Compound; Symmetry; System; Functional; Remark; Result; measured
Pd2CuAl3; P-3m1; -; r2SCAN; -; volume per atom 14 Å3/atom; -
Hg3ZnSe2Te2; #25; -; PBEsol; -; "unit cell dimension a 4.368 Å; cell length b 8.817 Å; unit-cell edge length c 6.197 Å; mass per unit volume 7.515 g/cm3; mean nearest-neighbour (NN) spacing 2.619 Å"; -
stannite Cu2CdGeS4; -; -; PET-OMAD-S (machine-learned potential); -; volume per atom 19 Å3/atom; Cu2CdGeS4 (Pmn21): volume 19.85 Å³/atom (diffraction)
K6Zn3O; #12; at the lattice parameters of K6Hg3O; HSE03; -; calculated band-gap energy 0.0 eV; -
In5PSb4; R3m; -1.5% biaxial strain in the (0001) plane; PBEsol; -; "electronic DOS in a window of about ±0.2 eV centered on the Fermi energy 0.042 states/eV per atom; strain energy per atom 4.393 meV/atom; average in-plane stress (σxx + σyy)/2 (tensile > 0) -1.464 GPa"; -
Sr2ZnO2I2; #12; -; AM05; -; volume per atom 24 Å3/atom; -
GaB2N2Sb; P3m1; -; rVV10; -; formation energy 0.2 eV per atom; -
B3N2P; I-4m2; at 20 GPa; PBEsol; -; "lowest ω_opt(Γ) (< 0 if imaginary) 347.3 cm⁻¹; κl,avg (300 K) 336.9 W/(m·K); κL (⊥ c, 300 K) 376.1 W/(m·K); κl,avg (300 K, no isotope scattering) 378.3 W/(m·K)"; -
Cs2IrClBr5; #107; -; HSE06; -; largest local spin magnetic moment μ_spin 0.667 μ_B; -
Mg2AlNbO6; #225; -; PBEsol; -; formation energy -2.5 eV per atom; -
fluorite-type CoSi2; Fm-3m; -; HSE03; -; calculated band-gap energy 0.0 eV; -
Zn3SeTe2; #119; -; PET-MAD-S 1.6+D3(BJ) (machine-learned potential); -; "elastic stiffness constant C44 36.23 GPa; Poisson's ratio (Voigt–Reuss–Hill average) 0.284; longitudinal wave velocity of the polycrystalline aggregate 3.960 km/s; transverse sound velocity vt of the polycrystalline aggregate 2.173 km/s; Debye temperature ΘD from the average sound velocity 243.4 K"; -
ScInAl2N4; R-3m; -; B3LYP; -; calculated lowest direct bandgap 4.027 eV; -
epsilon-Cu3Sn; #59; -3.6% equibiaxial strain in (010); MACE-MPA-0 (machine-learned potential); without LO-TO splitting; highest phonon wavenumber at q = 0 (without LO–TO splitting) 223 cm⁻¹; -
WCuIrRh; #119; -; HSE06; -; calculated band-gap energy 0.0 eV; -
Mg2InHf3Ir6; #71; -; PET-OMat-S (machine-learned potential); -; formation energy -0.8 eV per atom; -
LaPt2Al2B; P4/mmm; -; LDA; -; volume per atom 17 Å3/atom; -
In4AsP3; #221; -1% axial strain in the [110] direction; r2SCAN; -; volume per atom 21 Å3/atom; -
In3GaAsSb3; #6; -; optB88-vdW; doubtful: it includes the strain energy of another functional's geometry; formation energy -0.1 eV per atom; -
RbLiZnF6; P312; -; PBEsol; -; "Voigt–Reuss–Hill shear modulus 8.91 GPa; aggregate Young's modulus Y (VRH) 24.08 GPa; elastic stiffness constant C11 39.49 GPa; elastic stiffness constant C12 25.08 GPa; elastic stiffness constant C13 18.81 GPa; elastic stiffness constant C33 38.41 GPa"; -
BaPdO3; P6322; -; SG4; -; "lowest ω_opt(Γ) (< 0 if imaginary) -53.09 cm⁻¹; direction-averaged optical dielectric constant 5.242; static refractive index n(0) averaged over directions 2.289"; -
YSc2In3Se6; #12; -; Hartree-Fock; -; calculated lowest direct bandgap 6.033 eV; -
AlBAs2; #115; +1.6% strain along the [001] axis, no transverse cell relaxation; PBEsol; -; "strain energy per atom 2.623 meV/atom; uniaxial stress (+ tensile, − compressive) 2.952 GPa"; -
1T-SiTe2; -; +2% axial strain in the [11-20] direction; HSE06+D3(BJ); without LO-TO splitting; highest phonon wavenumber at q = 0 (without LO–TO splitting) 359 cm⁻¹; -